DFT results

BiSbTe3 (C2/m), C2/m order with 56% unlike pairs by MACE-MPA-0+D3(BJ) (machine-learned potential) -> E<sub>f</sub> -0.20 eV atom⁻¹
Ta3CN2 (C2/m), +1% uniaxial strain along [100] by PET-OMAD-S (machine-learned potential) -> volume per atom 10.7 Å³ per atom
hexagonal Pt<sub>2</sub>Au<sub>2</sub>CdGe (P-6m2), under an applied pressure of 1.5 GPa by PET-OMat-S (machine-learned potential) -> volume per atom 17.3 Å³ per atom
β-HfMo2O8 (C2/c) by DFT-PBE -> calculated E<sub>gap</sub> 2.89 eV
tetragonal TiAl<sub>3</sub> (P4/mmm) by DFT-PBE -> softest optical mode frequency at q = 0 (negative if unstable) 93.01 cm^-1
rhombohedral VWN<sub>2</sub> (R-3m), under an applied pressure of 20 GPa by DFT-PBE (remark: doubtful) -> calculated E<sub>gap</sub> 0.00 eV
trigonal PbSiCSn (P3m1) by DFT-PBE -> E<sub>f</sub> 0.47 eV atom⁻¹
tetragonal Pb<sub>3</sub>In<sub>2</sub>O<sub>5</sub>F<sub>2</sub> (I4/mmm) by HSE03 -> calculated E<sub>gap</sub> 2.86 eV
trigonal HfZr<sub>2</sub>S<sub>5</sub>Se (P3m1), shear strain of +4.5% between the [1-100] and [11-20] directions by HSE06@PBE -> calculated E<sub>gap</sub> 0.95 eV
hexagonal IrCu (P-6m2) by DFT-PBE -> volume per atom 13.5 Å³ per atom
zinc-blende AlAs (F-43m) by HSE06@PBE -> calculated E<sub>gap</sub> 2.14 eV [experimental value: band gap 2.17 eV (298 K)]
rhombohedral Ga<sub>4</sub>As<sub>3</sub>Sb (R3m) by PET-OMAD-S (machine-learned potential) -> E<sub>f</sub> -0.24 eV atom⁻¹
In4AlP3Sb2 (Cm) by DFT-PBEsol -> E<sub>f</sub> -0.16 eV atom⁻¹
cubic YPtSb (F-43m) by DFT-HSE06 -> calculated E<sub>gap</sub> 0.66 eV [experimental value: band gap 0.16 eV (high-temperature resistivity)]
beta-Ge3N4 (P63/m), +3% biaxial strain in the (0001) plane by DFT-r2SCAN (remark: doubtful) -> directional harmonic mean hole mass ⟨1/m<sub>h</sub>*⟩⁻¹ 2.466 m0
hexagonal LiErTa (P6<sub>3</sub>/mmc) by PET-OMat-S (machine-learned potential) -> E<sub>f</sub> 0.43 eV atom⁻¹
cubic RbCdF<sub>3</sub> (Pm-3m) by DFT-PBEsol -> static dielectric constant 17.6
galena (PbS), +3.6% strain applied along the [111] axis by DFT (LDA) (remark: doubtful: the gap is so narrow that the bands may be crossed or inverted) -> calculated E<sub>gap</sub> 0.12 eV [experimental value: unstrained PbS (Fm-3m): band gap 0.42 eV (300 K)]
Ti4TaGa4Al (C2/m), +1% uniaxial strain along [001] by DFT-PBE -> a-axis length 8.980 Å, b-axis lattice constant 3.967 Å, c lattice constant 9.035 Å, mass density 6.998 g/cc, mean NN distance 2.804 Å, shortest center-to-vertex distance in the Ti coordination polyhedron 2.800 Å
trigonal SnReSeTe<sub>3</sub> (P3m1) by rev-vdW-DF2 -> volume per atom 27.1 Å³ per atom
stannite Cu2ZnSiTe4 (I-42m) by DFT-r2SCAN -> E<sub>f</sub> -0.23 eV atom⁻¹
orthorhombic InLi<sub>3</sub>Se<sub>2</sub> (Cmme), under an applied pressure of 1 GPa by DFT-PBEsol -> calculated E<sub>gap</sub> 0.00 eV
monoclinic Na<sub>3</sub>LiMn<sub>8</sub>O<sub>16</sub> (Pm) by PBE+U -> E<sub>f</sub> -1.99 eV atom⁻¹
trigonal Ga<sub>2</sub>AlSbAs<sub>2</sub> (P3m1) by vdW-DF-C09 -> E<sub>f</sub> -0.23 eV atom⁻¹